AlBa2O6Ru (space group Fm-3m, no. 225), +3% shear strain between [110] and [001]; HSE12 (remark: not the ground state; without LO-TO splitting); maximum zone-center phonon frequency (no LO-TO splitting) 763 cm⁻¹
ordered In0.4Al0.6P (space group I-4m2, no. 119); GFN1-xTB (tight binding); single-crystal elastic constant C44 38.18 GPa; Poisson's ratio (Hill) 0.314; empirically predicted hardness H_V 4.512 GPa; polycrystalline longitudinal sound velocity 5.774 km s⁻¹; speed of sound (shear waves, polycrystal) 3.007 km s⁻¹; Debye temperature from elastic constants 350.3 K
Au2Ba (space group P6/mmm, no. 191), on the lattice of BaCu2; hybrid DFT (HSE06); theoretical E_gap 0.00 eV
AgNb6Ta (space group Pm-3, no. 200); hybrid DFT (HSE06); heat of formation 0.11 eV atom⁻¹
In2SSe2 (space group Cm, no. 8); DFT-PBEsol; bulk modulus 24 GPa
CrMnNb2 (space group Fm-3m, no. 225), +2% uniaxial strain along [001]; DFT (r2SCAN); volume 14.6 Å³/atom
La2PdZn (space group Amm2, no. 38); rev-vdW-DF2 (remark: doubtful: it includes the strain energy of another functional's geometry); heat of formation -0.54 eV atom⁻¹
Rh3SbZn2 (space group P-3m1, no. 164), +3% uniaxial strain along [11-20]; r2SCAN+SOC; theoretical E_gap 0.00 eV
Na7TaO6 (space group R3); G0W0+BSE; E_b (lowest direct exciton) 0.931 eV; E_X (lowest bright state) 4.225 eV; n(589 nm) with excitonic effects 1.850
Li2Rb2SSe (space group P4mm, no. 99); PET-OMat-S (machine-learned potential); average κ_L at room temperature 1.307 W/mK; lattice contribution to the thermal conductivity normal to the c axis at room temperature 1.532 W/mK; lattice thermal conductivity in the c direction at room temperature 0.857 W/mK; average lattice thermal conductivity of the isotopically pure crystal at room temperature 1.317 W/mK
BaCaSi2Zn2 (space group P-3m1, no. 164), on the lattice of BaCaZn2Ge2; LAK; density of states within about 0.2 eV of the Fermi energy 0.129 states/eV per atom
Pt2SSe5Ta (space group P3m1, no. 156), -0.8% biaxial strain in the (0001) plane; r2SCAN+D3(BJ); out-of-plane strain normal to (0001) 1.148 %
Mg2SiO4 (space group Fd-3m); MACE-MPA-0+D3(BJ) (machine-learned potential); volume 9.5 Å³/atom [experimental value: volume 9.36 Å³/atom (diffraction)]
Mg3O8Sb2 (space group R-3m, no. 166); DFT-PBEsol; volume 12.0 Å³/atom
As2EuMg2 (space group P-3m1, no. 164); DFT-PBEsol (remark: doubtful); density of states within about 0.2 eV of the Fermi energy 1.104 states/eV per atom
CdMgSTe (space group Pm, no. 6); BLYP; heat of formation -0.87 eV atom⁻¹
Ga5N4Sb (space group R3m, no. 160); rMS-RPBEl (remark: doubtful); density of states within about 0.2 eV of the Fermi energy 0.128 states/eV per atom
Ag4BaLa (space group F-43m, no. 216); AM05; heat of formation -0.11 eV atom⁻¹
Na2LiInBr2Cl4 (space group P1), +1.6% uniaxial strain along [100]; DFT (r2SCAN); maximum first-shell Br–neighbour separation r_max 3.058 angstrom; average lateral strain -0.446 %
Be2CuInS4 (space group I-42m, no. 121); M06-SX; theoretical E_gap 3.19 eV
AlAs5Ga2In2 (space group I-4m2, no. 119); DFT-PBEsol; bulk modulus 64 GPa
AsInSeZn (space group R3m, no. 160); PET-OMat-S (machine-learned potential); lowest ω_opt(Γ) (< 0 if imaginary) 44.47 cm⁻¹
PtW (space group Pmma, no. 51); LAK; heat of formation -0.20 eV atom⁻¹
FH2K3 (space group I4/mmm, no. 139); SevenNet-0 (machine-learned potential) (remark: without LO-TO splitting); maximum zone-center phonon frequency (no LO-TO splitting) 610 cm⁻¹
In3AlP2Sb2 (space group P3m1), on the lattice of Ga3AlP2Sb2; MACE-MPA-0 (machine-learned potential) (remark: without LO-TO splitting); maximum zone-center phonon frequency (no LO-TO splitting) 467 cm⁻¹
F6NiPt (space group R-3, no. 148); BLYP; theoretical E_gap 0.99 eV
GaKS3SeSn (space group P1, no. 1); DFT-PBEsol; static dielectric constant 8.4
NbS2Se2Sn (space group P-6m2, no. 187); rVV10; density of states within about 0.2 eV of the Fermi energy 0.647 states/eV per atom
paraelectric Al2BaO4, +3% uniaxial strain along [0001]; DFT-PBEsol; strain energy E_s 7.522 meV atom⁻¹; uniaxial stress (tension positive) 5.595 GPa
Sr2EuCaMg2 (space group I4/mmm); hybrid DFT (HSE06) (remark: not the ground state); density of states within about 0.4 eV of the Fermi energy 0.806 states/eV per atom; spin polarization around the Fermi energy -4.87 %; largest single-site spin moment (m_max) 7.123 μ_B
AcNaSe2Sr2Te2 (space group P2/m, no. 10), +2% uniaxial strain along [010]; DD-r2SCANH; theoretical minimum direct band gap 2.669 eV
velikite (Cu2HgS4Sn), +1.5% biaxial strain in the (001) plane, other dimensions held; r2SCAN+SOC; strain energy E_s 4.453 meV atom⁻¹; average in-plane stress (tensile positive) 2.160 GPa